{"formula": "gamma-dicalcium germanate", "measured": "density = 3.53 g/cm³ (γ, olivine type)", "xc": "PBE0", "calculated direct band gap [eV]": 6.31, "calculated Eg (with SOC) [eV]": 6.21, "mass per unit volume [g cm⁻³]": 3.55, "decomposition energy ΔEd (compound minus competing phases) [meV/atom]": -43}
{"formula": "orthorhombic Zr3Co3In", "sg": "Cmcm, orthorhombic", "xc": "isotropic Eliashberg theory in PBEsol", "superconducting transition temperature from isotropic Eliashberg theory [K]": 0.9}
{"formula": "monoclinic Fe8Co2Ga", "sg": "C2/m, monoclinic", "xc": "r²SCAN", "shear modulus [GPa]": 92, "modulus of elasticity in tension [GPa]": 236}
{"formula": "C49 hafnium digermanide", "xc": "Ziman's formula (on r²SCAN's electron-phonon coupling, with PBEsol's spin-orbit correction)", "d ln ρe-ph/dT at T = 300 K (r2SCAN, SOC-corrected where applicable) [% per K]": 0.362}
{"formula": "Cd3O2S", "sg": "Cc", "xc": "derived from AMSET without the carriers' screening of phonons (r²SCAN's bands fitted to HSE06's, with spin-orbit coupling), and from the phonons' Boltzmann equation (r²SCAN)", "dimensionless figure of merit at 600 K, optimised over electron concentration, with the phonon thermal conductivity scaled from 300 K": 0.119}
{"formula": "scheelite-type yttrium chromate(V)", "measured": "YCrO4 (I41/amd): volume = 13.17 Å³/atom (diffraction)", "xc": "r²SCAN+U", "volume per atom [Å3/atom]": 12}
{"formula": "orthorhombic LiCaP(013) slab", "sg": "Pnma, orthorhombic", "xc": "r²SCAN+U", "surface energy σ [J m⁻²]": 0.9}
{"formula": "tetragonal Cu2BeSnS4", "sg": "I-4, tetragonal", "xc": "r²SCAN", "shear modulus [GPa]": 38, "modulus of elasticity in tension [GPa]": 98}